Computed values

Task: estimate the PET-OMAD-S (machine-learned potential) result for AlBN₂ (R3m, No. 160) (-0.5% [0001] uniaxial strain).
Answer: atomic volume 8 Å3/atom

Q: What does PET-MAD-S 1.6 (machine-learned potential) give for CaF2 (Fm-3m) (at 10 GPa)?
A: The atomic volume is 12 Å3/atom.
Experimentally, CaF2 (Fm-3m) at ambient pressure has a volume of 13.59 Å³/atom (298 K, diffraction).